Computed values

crystal; space group; case; theory; remark; result; experiment
RbNaMgO2; C2/c; +3% biaxial strain in the (001) plane; TM; -; cell volume per atom 16.5 Å3/atom; -
rutile SnO₂; P4₂/mnm; +2.4% (110) biaxial strain; DFT (PBEsol); -; "E_strain 20.32 meV atom⁻¹; average of the two in-plane principal stresses (tension taken as positive) 10.72 GPa"; -
Rb3KPo2; P-4m2; -; r2SCAN+D3(BJ)-ATM; doubtful; direction-averaged hole mass mh (harmonic mean) 2.315 mₑ; -
stannite Cu₂HgSnSe₄; -; -; r2SCAN meta-GGA; -; cell volume per atom 24.7 Å3/atom; volume 24.25 Å³/atom (diffraction)
Sc2InGaN4; Cmmm; -; PET-OMAD-S (machine-learned potential); -; E_f -0.98 eV per atom; -
Zr₂NbTiSi₄; Pm; -; r2SCAN meta-GGA; -; electrical resistivity at 300 K 34.9 micro-ohm cm; -
Cd₃Ga₃Sb₃SeS₂; Cm; -; PBE0; -; calculated energy gap 1.55 eV; -
NbP₂; C2/m; -; DFT (PBEsol); -; B0 167 GPa; -
GaPSSe3; P1; on the lattice of AlPSSe3; HSE06+BSE; -; electron–hole binding energy of the lowest direct excitonic state 0.347 eV; -
SrCaMgPAs; Cmc21; at 1 GPa; MACE-MPA-0 (machine-learned potential); -; softest optical mode frequency at q = 0 (negative if unstable) 76.03 cm^-1; -
K₃In₂Br₅; I4/mmm; -; PET-OMat-S (machine-learned potential); -; E_f -1.44 eV per atom; -
Mg₂AlGa₃O₈; R3̄m; -; r2SCAN meta-GGA; without LO-TO splitting; highest optical phonon frequency at Γ 718 cm^-1; -